First-principles data

Crystal  Space group  Functional  Computed Eg [eV]  experimental value
Ga5As3Te3  Pmm2  HSE  0.25  -
Nb2Se2S  P21/m  r²SCAN  0.00  -
Ba3SrMg2Te2O12  R3m  HSE  4.11  -
HgAuSeF  P21/m  r²SCAN  1.93  -
AuSe2  P21/m  TASK  0.21  -
Li2BaSiTe4  I-42m  HSE  1.41  -
CdGaSbS  R3m  r2SCANh  0.99  -
Ca2VN3  C2/c  DD-RSH-CAM  3.25  -
calcium niobium oxide CaNb2O4  Pbcm  HSE  2.09  -
lithium magnesium silicide Li2MgSi  P-43m  r²SCAN  0.36  -
Sc3O4Cl  Cmcm  HSE  6.12  -
zinc gallium aluminum sulfide ZnGaAlS4  I-4  G0W0 with spin-orbit coupling  4.55  -
vanadium sulfide V3S4  C2/m  HSE  0.34  -
strontium hafnium sulfide SrHfS3  Pnma  HSE06+D3  1.28  -
rubidium zinc bromide RbZnBr3  Cmc21  HSE  4.81  -
scheelite-type HfGeO4  -  DD-r2SCANH with spin-orbit coupling  7.21  -
CuTa2O6  P42/mnm  r2SCAN+U  1.61  CuTa2O6 (phase not stated): band gap = 2.4 eV (approximate)
lanthanum zinc carbide LaZnC  C2/m  r²SCAN  0.00  -
LiAsO3  C2/c  G0W0 with spin-orbit coupling  6.95  -
Zn4BeS5  I-4m2  TASK  4.24  -
Sr3GeO5  I4cm  HSE  4.43  -
Li2TeO4  P4122  r²SCAN  3.26  -
K2NaGaAs2  Ibam  TASK  2.36  -
calcium vanadium oxide Ca3V2O8  C2/m  HSE  5.12  Ca3V2O8 (R3c): optical gap = 3.5 eV (fundamental absorption boundary, optical absorption)
scandium tin telluride Sc2SnTe4  C2/m  G0W0 with spin-orbit coupling  0.59  -
LiSbTeO6  R3  HSE  3.22  -
SiTe  Cmc21  HSE  0.97  SiTe (amorphous): optical gap = 1.24 eV (mobility edge to mobility edge transition, pump-probe reflectivity)
Ba3(BO3)2  R-3c  HSE  6.02  -
lithium hafnium nitride LiHf2N3  Cmcm  HSE  1.54  -
InPO4  Pnma  HSE  4.88  InPO4 (orthorhombic, Cmcm): band gap = 4.5 eV
silver bismuth oxide Ag2BiO3  Pnn2  HSE  1.58  band gap = 1.25 eV (orthorhombic Pnn2, ceramic, spectroscopic ellipsometry)
MgAgBi  F-43m  HSE  0.00  -